PBEsol gives BaSrHfTiO6 [F-43m] (-1.6% biaxial strain in the (001) plane) a cell volume per atom of 13 Å³ per atom.
PBEsol gives Zr3HfSe8 [R-3m, No. 166] a cell volume per atom of 21 Å³ per atom.
SevenNet-0 (machine-learned potential) gives HfZr2Ti2N5 [I4/mmm, No. 139] ((110) biaxial strain, ε = -1.2%) a cell volume per atom of 11 Å³ per atom.
PET-OMat-S (machine-learned potential) predicts that B2 CoFe [Pm-3m, No. 221] has a cell volume per atom of 11 Å³ per atom. In experiments on CoFe (Pm-3m), the volume is 11.66 Å³/atom (diffraction).